DFT results

tetragonal Sc<sub>2</sub>GaN<sub>3</sub> (I4/mmm, no. 139), pressure: 9 GPa by r2SCAN meta-GGA => mean atomic volume 10.5 A^3/atom
trigonal Ta<sub>2</sub>V<sub>3</sub>CN<sub>4</sub> (P3m1, no. 156) by HSE06 hybrid DFT => density of states N(E) averaged over approximately E<sub>F</sub> ± 0.2 eV 0.245 states/eV per atom
hexagonal RbScO<sub>2</sub> (P6<sub>3</sub>/mmc, no. 194), -1% [1-100] uniaxial strain by r2SCAN meta-GGA => average Poisson strain 0.208 %
monoclinic Mg<sub>4</sub>NbS<sub>3</sub>O<sub>2</sub> (Cm, no. 8) by DFT (PBEsol) (remark: doubtful: the cell and its end members may not have kept one structure) => formation energy referenced to the I4/m phases of Mg<sub>4</sub>NbO<sub>5</sub> and Mg<sub>4</sub>NbS<sub>5</sub> 134.0 meV/atom
orthorhombic Co<sub>2</sub>RhNi<sub>3</sub>Zn<sub>6</sub> (Immm, no. 71) by DFT (PBEsol) => B<sub>0</sub> 183 GPa
TiVGe4 (F222) by HISS => density of states N(E) averaged over approximately E<sub>F</sub> ± 0.2 eV 0.278 states/eV per atom
tetragonal SrMgO<sub>2</sub> (P4/nmm, no. 129) by DFT (PBEsol) => lowest optical phonon frequency at Γ (imaginary shown as negative) 53.92 1/cm, relative permittivity ε<sub>r</sub> (electronic contribution, averaged over directions) 3.682, long-wavelength refractive index n<sub>∞</sub> averaged over polarisation directions 1.919, birefringence Δn (n<sub>e</sub> − n<sub>o</sub>) 0.071
rhombohedral Sc<sub>2</sub>SbSe (R3m, no. 160) by rSCAN => density of states N(E) averaged over approximately E<sub>F</sub> ± 0.2 eV 0.665 states/eV per atom, mean Fermi speed 2.883 10⁵ m/s
trigonal HfZrPtSe<sub>6</sub> (P3m1, no. 156), (0001)-plane biaxial strain: -0.5% by optPBE-vdW => theoretical min. direct gap 0.951 eV
tetragonal Ti<sub>3</sub>Te<sub>2</sub> (I4/mmm, no. 139) by rVV10 => c<sub>33</sub> 56.52 GPa, c<sub>44</sub> 14.85 GPa, Poisson's ratio (Hill) 0.252
monoclinic Rb<sub>4</sub>AuI<sub>2</sub>Cl (P2/m, no. 10) by MACE-MPA-0+D3(BJ) (machine-learned potential) => B<sub>0</sub> 14 GPa
tetragonal BeSiBi<sub>2</sub> (I-42d, no. 122) by HISS+SOC => mean atomic volume 26.6 A^3/atom
tetragonal AgTl<sub>3</sub>P<sub>2</sub>Se<sub>2</sub> (P-4m2, no. 115) by PET-OMAD-S (machine-learned potential) => B<sub>0</sub> 52 GPa
rhombohedral Ge<sub>7</sub>S<sub>2</sub>Se<sub>2</sub>Te<sub>3</sub> (R-3m, no. 166) by PET-OMat-S (machine-learned potential) => formation energy -0.13 eV/atom
orthorhombic Ba<sub>2</sub>Zn<sub>4</sub>Bi<sub>3</sub>P (C222, no. 21), (001)-plane biaxial strain: -1.5% by DFT (PBEsol) => average in-plane normal stress (+ tensile, − compressive) -1.777 GPa
hexagonal NbIrGe (P-6m2, no. 187) by r2SCAN meta-GGA => bulk resistivity × MFP, basal plane 21.44 10⁻¹⁶ Ω m², product of resistivity and electron mean free path along the c direction 28.06 10⁻¹⁶ Ω m²
Ba2CdSbO6 (Fm-3m) by vdW-DF2 => mean atomic volume 16.4 A^3/atom
hexagonal ScHBrI (P6<sub>3</sub>mc, no. 186) by PET-MAD-S 1.6+D3(BJ) (machine-learned potential) => B<sub>0</sub> 33 GPa
tetragonal Nb<sub>4</sub>Ni<sub>4</sub>Si<sub>3</sub>Ge (I4mm, no. 107) by DFT (PBEsol) => B<sub>0</sub> 215 GPa
Ba2SrHf2O7 (I4/mmm) by rev-vdW-DF2 => effective mass of electrons 0.51 m₀
C54 TiSi<sub>2</sub> by SCAN+rVV10 => mean atomic volume 13.9 A^3/atom [experimental value: volume = 14.14 Å³/atom (diffraction)]
MgRuSn (Pmmm) by HISS => theoretical energy gap 0.00 eV
monoclinic MgSnO<sub>3</sub> (P2<sub>1</sub>/m, no. 11), (001)-plane biaxial strain: -3% by r²SCAN+D3(BJ) => longest O bond length in the first coordination shell 2.143 Å, strain component in the direction normal to (001) 2.254 %
trigonal Li<sub>2</sub>ZrF<sub>6</sub> by r2SCAN meta-GGA => relative permittivity ε<sub>r</sub> (electronic contribution, averaged over directions) 2.267, long-wavelength refractive index n<sub>∞</sub> averaged over polarisation directions 1.506, birefringence Δn (n<sub>e</sub> − n<sub>o</sub>) 0.009
CaN2Cl2 (C2/m), +2.4% biaxial strain in the (001) plane by r²SCAN+D3(BJ) => mean atomic volume 26.3 A^3/atom
rhombohedral RbLaIn<sub>2</sub>Cl<sub>6</sub> (R3, no. 146), (10-10)-plane biaxial strain: -0.8% by r2SCAN meta-GGA => theoretical min. direct gap 3.702 eV
orthorhombic Hf<sub>2</sub>V<sub>2</sub>C<sub>3</sub>N (Pmmm, no. 47) by DFT (PBEsol) => mean atomic volume 10.6 A^3/atom
triclinic In<sub>2</sub>AlGaTe<sub>4</sub> (P1, no. 1) by r2SCAN meta-GGA => mean atomic volume 32.7 A^3/atom
tetragonal Rb<sub>2</sub>MnCl<sub>5</sub>Br (I4mm, no. 107) by DFT (PBEsol) => lowest optical phonon frequency at Γ (imaginary shown as negative) 40.91 1/cm
tetragonal Cu<sub>2</sub>InGaS<sub>4</sub> (I-4, no. 82), at the lattice parameters of Cu<sub>2</sub>InGaSe<sub>4</sub> by HSE06 hybrid DFT => theoretical min. direct gap 2.692 eV
monoclinic Ca<sub>6</sub>Se<sub>3</sub>O<sub>2</sub> (C2/m, no. 12), (001)-plane biaxial strain: +0.5% by DFT (PBEsol) => lowest optical phonon frequency at Γ (imaginary shown as negative) 63.38 1/cm
tetragonal BeZnSnSiP<sub>4</sub> (I-4, no. 82), at the lattice parameters of BeCdSnSiP<sub>4</sub> by MGGAC => theoretical min. direct gap 2.119 eV